Calculated properties

Within PET-OMAD-S (machine-learned potential), AlGaP₂ (P4̄m2) (-1.5% [110] uniaxial strain) is found to have a lowest optical phonon frequency at Γ (imaginary shown as negative) of 108.5 cm^-1.
Within DFT (PBEsol), LiGaW2O8 (P2/c) (+3% shear strain between [001] and [010]) is found to have a ΔE vs. the undeformed cell of 2.385 meV per atom and a τ_shear of 2.359 GPa.
As measured, VN (Fm-3m) has a volume of 8.79 Å³/atom (diffraction). vanadium(III) nitride (VN) (P6₃/mmc) was studied in r2SCAN meta-GGA, where its average volume per atom equals 8.6 Å3/atom.
A sheet of BiInSe₃ (ε_biax = +1.5% in plane) was studied in HSE06 hybrid DFT, where its calculated smallest direct gap equals 2.030 eV.
Be₃B₂O₆ (P4₂/mnm) (-1% [100] uniaxial strain) was studied in DFT (PBEsol), where its calculated band gap Eg equals 7.42 eV.
Within PBE0@PBE, WMoS₃Te (P3m1) (+3% biaxial strain in (0001), no Poisson relaxation) (remark: doubtful: the step to a band edge, which was taken from another method's bands, may not hold here) is found to have a calculated band gap Eg of 1.18 eV.
MnFe₂ (C2/m) ((001) plane strained biaxially by -0.75%) was studied in DFT (PBEsol), where its average volume per atom equals 10.2 Å3/atom.
Within DFT (PBEsol), Mg2GeSiN4 (I-4) (at 10 GPa) is found to have a length of lattice vector a of 4.610 Å, a unit cell dimension c of 7.958 Å, a ρ_calc of 4.033 g/cm^3 and a mean nearest-neighbour distance of 1.826 Å.
A sheet of moly disulfide (MoS₂) (+3% uniaxial strain along the shortest lattice vector) was studied in HSE06 hybrid DFT, where its conduction band minimum below the vacuum level equals 4.20 eV.
Within SevenNet-0 (machine-learned potential), AuTaO₄ (P2/c) is found to have a lowest optical phonon frequency at Γ (imaginary shown as negative) of 35.79 cm^-1.
BaAg₂Pb (R3̄m) (-3% [0001] uniaxial strain) was studied in DFT (PBE), where its average volume per atom equals 30.6 Å3/atom.
LaYNb2O8 (C2) (+1.5% biaxial strain in the (010) plane) was studied in MACE-MPA-0 (machine-learned potential), where its ΔE vs. the undeformed cell equals 4.731 meV per atom and its average of the two in-plane principal stresses (tension taken as positive) equals 3.632 GPa.